We ran GGA-PBEsol on cubic zirconium mononitride (+4.5% biaxial strain parallel to (110)) and found that its ρ is 6.986 g/cm^3, its average nearest-neighbor distance is 2.296 Å, its distance from nitrogen to the closest atom in its first coordination shell is 2.296 Å, its maximum distance from N to its first-shell neighbors is 2.378 Å and its ε$_{zz}$ (z normal to the (110) plane) is -2.862 %. Experimentally, unstrained ZrN (cubic, Fm-3m) has a density of 7.32 g/cm³ (293 K).
We ran rev-vdW-DF2 on AlGaBAs$_{3}$ (Cm) and found that its ρ is 4.465 g/cm^3, its average nearest-neighbor distance is 2.219 Å, its lattice parameter a is 19.23 Å, its b is 3.797 Å, its c is 7.297 Å and its angle between the a and c axes of the conventional cell is 111.9 deg.
When scheelite-type KO$_{4}$I is calculated with GGA-PBE, the ρ is 3.425 g/cm^3, the average nearest-neighbor distance is 1.978 Å, the lattice parameter a is 5.864 Å, the c is 12.97 Å and the mean distance between the potassium site and the 8 closest atoms is 2.893 Å. In the lab, KO4I (I41/a) shows a density of 3.618 g/cm³ (tetragonal, 288 K) and a = 5.734, c = 12.655 Å (tetragonal).
When Ti$_{2}$VHfO$_{8}$ (P422) is calculated with GGA-PBE, the ρ is 6.247 g/cm^3, the average nearest-neighbor distance is 1.924 Å, the lattice parameter a is 4.989 Å, the c is 4.840 Å and the mean distance between the vanadium site and the 8 closest atoms is 2.112 Å.
When VTaSe$_{5}$ (I4mm) is calculated with GGA-PBEsol, the ρ is 4.107 g/cm^3, the average nearest-neighbor distance is 2.333 Å, the lattice parameter a is 6.581 Å, the c is 11.70 Å and the mean distance between the selenium site and the 2 closest atoms is 2.387 Å.
When IrMg$_{3}$ (P6$_{3}$/mmc) is calculated with GGA-PBE, the ρ is 6.265 g/cm^3, the average nearest-neighbor distance is 2.808 Å, the lattice parameter a is 5.916 Å, the c is 4.637 Å and the mean distance between the magnesium site and the 12 closest atoms is 2.928 Å. In experiments on IrMg3 (P63/mmc), a = 4.549, c = 8.229 Å (diffraction).
When ruthenium arsenide (P6$_{3}$/mmc) is calculated with r²SCAN, the ρ is 9.206 g/cm^3, the average nearest-neighbor distance is 2.515 Å, the lattice parameter a is 3.629 Å, the c is 5.566 Å and the minimum pair distance r$_{min}$ around Ru sites is 2.515 Å.
We ran GGA-PBEsol on RuNbTiHfN$_{4}$ (P2/m) and found that its ρ is 9.629 g/cm^3, its average nearest-neighbor distance is 2.149 Å, its lattice parameter a is 5.219 Å, its b is 3.120 Å, its c is 5.359 Å and its angle between the a and c axes of the conventional cell is 109.7 deg.
When GaYO$_{3}$ (R32) is calculated with GGA-PBEsol, the ρ is 5.730 g/cm^3, the average nearest-neighbor distance is 2.062 Å, the lattice parameter a is 5.395 Å, the c is 14.25 Å and the mean distance between the gallium site and the 6 closest atoms is 2.050 Å.
We ran GGA-PBEsol on rutile titania and found that its ρ is 4.274 g/cm^3, its average nearest-neighbor distance is 1.943 Å, its lattice parameter a is 4.594 Å, its c is 2.940 Å and its minimum pair distance r$_{min}$ around Ti sites is 1.943 Å. Experiment gives it a density of 4.26 g/cm³ (rutile, white pigment) and a = 4.584, c = 2.953 Å (rutile).
When PtFe$_{2}$MnB$_{2}$ (Cmm2) is calculated with GGA-PBEsol, the ρ is 10.94 g/cm^3, the average nearest-neighbor distance is 2.169 Å, the lattice parameter a is 4.359 Å, the b is 7.472 Å, the c is 7.146 Å and the mean distance between the platinum site and the 15 closest atoms is 2.604 Å.
We ran GGA-PBE on HfSn3O8 (Pmm2) and found that its ρ is 7.779 g/cm^3, its average nearest-neighbor distance is 2.043 Å, its lattice parameter a is 3.547 Å, its b is 7.307 Å, its c is 5.458 Å and its mean distance between the tin site and the 4 closest atoms is 2.054 Å.
When MoTiNb$_{2}$O$_{8}$ (Cm) is calculated with GGA-PBEsol (remark: not the ground state), the ρ is 5.032 g/cm^3, the average nearest-neighbor distance is 1.913 Å, the lattice parameter a is 12.09 Å, the b is 4.007 Å, the c is 6.528 Å and the angle between the a and c axes of the conventional cell is 107.2 deg.
When Sn (P63/mmc) is calculated with GGA-PBEsol, the ρ is 5.657 g/cm^3, the average nearest-neighbor distance is 2.824 Å, the lattice parameter a is 4.618 Å, the c is 15.09 Å and the mean distance between the tin site and the 4 closest atoms is 2.829 Å. When Sn (white tin (β, body-centred tetragonal), I41/amd) is measured, the density is 7.3 g/cm³.
When spinel magnesium ferrite is calculated with GGA-PBE (remark: not the ground state), the ρ is 4.290 g/cm^3, the average nearest-neighbor distance is 2.007 Å, the lattice parameter a is 8.524 Å and the mean distance between the magnesium site and the 4 closest atoms is 1.989 Å. Experiment gives it a density of 4.5 g/cm³ (cubic) and a = 8.391 Å (spinel, 298 K).
When ordered AlAs$_{0.5}$Sb$_{0.5}$ (P3m1) is calculated with GGA-PBEsol, the ρ is 3.999 g/cm^3, the average nearest-neighbor distance is 2.521 Å, the lattice parameter a is 4.176 Å, the c is 6.891 Å and the mean distance between the aluminum site and the 4 closest atoms is 2.569 Å.